Computed values

TiZrO4 in Cmmm
functional: r2SCAN meta-GGA
remark: doubtful
mean electron mass: 0.95 m_e

NbNi9Zn2 in P4/mmm
functional: rSCAN
net moment: 0.2 μB/atom

In3P2As in P3m1, biaxial ε∥ = -0.75%, (0001) plane
functional: SCAN
energy relative to the unstrained cell: 1.829 meV/atom
mean in-plane stress, positive in tension: -1.116 GPa

Pb2TiRuO6 in Pmm2, biaxial ε∥ = +0.8%, (001) plane
functional: r2SCAN meta-GGA
largest spin moment on one atom: 1.082 μB

B6Al2P7As in P3m1
functional: DFT (PBEsol)
volume: 14 Å³/atom

Ga2Al3As4Sb in R3m, (10-10)-plane biaxial strain: +3.6%, cell clamped out of plane
functional: DFT (PBE)
mean distance to the nearest neighbour: 2.556 Å
shortest distance from Ga to its first shell of neighbours: 2.546 Å
longest distance from Ga to its first shell of neighbours: 2.588 Å

Sb2PClI2 in Pmc21
functional: DFT-LDA
volume: 29 Å³/atom

B1 GaAs
functional: r2SCAN meta-GGA
density of states within about 0.2 eV of the Fermi level: 0.532 states/eV per atom
mean Fermi velocity: 9.313 10⁵ m/s

La3Ti2N3O4 in I-4m2, -1% uniaxial deformation along [001]
functional: PET-OMAD-S+D3(BJ) (machine-learned potential)
volume: 13 Å³/atom

Ti3Nb3Al2C4 in P3m1
functional: DFT (PBEsol)
lattice constant a: 3.076 Å
lattice constant c: 18.65 Å
density: 5.697 g/cm³
mean distance to the nearest neighbour: 2.252 Å
shortest distance from Nb to its first shell of neighbours: 2.136 Å
longest distance from Nb to its first shell of neighbours: 2.142 Å

rutile PtO2
functional: r2SCAN meta-GGA
volume: 11 Å³/atom

V2CSi in R-3m
functional: PET-OMAD-S (machine-learned potential)
lowest optical phonon at the zone centre (negative if imaginary): 159.2 cm⁻¹

β-HgS in F-43m
functional: DFT (PBEsol)
energy of formation: -0.2 eV/atom
measured: formation enthalpy = -54 kJ/mol, or -0.28 eV/atom (β, cubic)

LaY2LuO6 in P3m1, +3% uniaxial deformation along [0001]
functional: DFT (PBE)
calculated smallest direct gap: 4.167 eV

GeSi5N8 in Pm
functional: DFT-LDA
energy of formation: -1.3 eV/atom

PtSeTe in P3m1, +2% uniaxial deformation along [1-100]
functional: SCAN
density of states within about 0.2 eV of the Fermi level: 0.282 states/eV per atom
mean Fermi velocity: 5.018 10⁵ m/s

NaBi in P4/mmm
functional: r2SCAN+SOC
elastic constant C33: 51.06 GPa
elastic constant C44: 10.47 GPa
Poisson's ratio (Hill average): 0.312
longitudinal speed of sound in a polycrystal: 2.587 km/s
transverse speed of sound in a polycrystal: 1.351 km/s
elastic Debye temperature: 147.0 K
measured: Debye temperature = 140 K (tetragonal, calorimetric, low-temperature heat capacity)

La2FeAlO6 in Fm-3m
functional: r2SCAN meta-GGA
energy of formation: -3.2 eV/atom

InAu2As2P in P3m1
functional: DFT (PBE)
calculated band gap: 0.0 eV

LiGaOTe in P3m1
functional: DFT (PBE)
density: 4.959 g/cm³
mean distance to the nearest neighbour: 2.380 Å
lattice constant a: 3.084 Å
lattice constant c: 8.954 Å
mean distance from the O site to its 6 nearest neighbours: 2.157 Å

Cu3In2AlO6 in C2/m
functional: DFT (PBEsol)
lowest optical phonon at the zone centre (negative if imaginary): 81.03 cm⁻¹

TiSO5 in Pnma, -2% uniaxial deformation along [010]
functional: CHGNet 0.3.0 (machine-learned potential)
energy relative to the unstrained cell: 1.827 meV/atom
uniaxial stress, positive in tension: -2.184 GPa

In4AlGaSe3S3 in Cm, -1% biaxial strain in the (001) plane
functional: HSE06@PBE
calculated smallest direct gap: 2.176 eV

Ga5AlAs3Sb3 in R3
functional: DFT (PBEsol)
volume: 26 Å³/atom